Compound	Space group	System	Method	Volume [Å³/atom]	lab value
Ca6AgAuIn4 intermetallic	I4/mmm	-	DFT-PBEsol	26	-
BrGaI2	C2/m	under 3 GPa pressure	r2SCAN+D3(BJ)	33	-
BiGeSeTe2	C2	(001) plane strained biaxially by -0.5%	DFT (LDA)	30	-
Ta2V2WFe intermetallic	P4mm	-	PET-OMat-S (machine-learned potential)	15	-
TiRu2IrAl2 intermetallic	Cmmm	-	optPBE-vdW	14	-
ordered Mg0.5Zn0.5Se0.75Te0.25	C2	-	MACE-MPA-0 (machine-learned potential)	27	-
copper mercury gallium telluride CuHgGaTe3	Cm	-	DFT-PBEsol	29	-
YRu	Pm-3m	-	DFT-HSE06	19	-
AsCaGeRu2	I4mm	(100) plane strained biaxially by +1%	DFT-PBEsol	18	-
ClI2Rh	C2/m	-	optB88-vdW	31	-
titanium telluride TiTe2	Fd-3m	-	DFT (LDA)	25	TiTe2 (P-3m1): volume 26.76 Å³/atom (diffraction)
ZrAuZn2 intermetallic	Fm-3m	-	DFT-PBEsol	16	-
FeAuNi intermetallic	I4mm	-	DFT-HSE06	14	-
rutile O2Sn	P4_2/mnm	(100) plane strained biaxially by -1.2%	DFT-HSE06	12	unstrained O2Sn (P42/mnm): volume 11.91 Å³/atom (diffraction)
CdGeN2	I-42d	(001) plane strained biaxially by +1.6%	PET-OMat-S (machine-learned potential)	14	-
CaMgSSe	Amm2	-	DFT-HSE06	24	-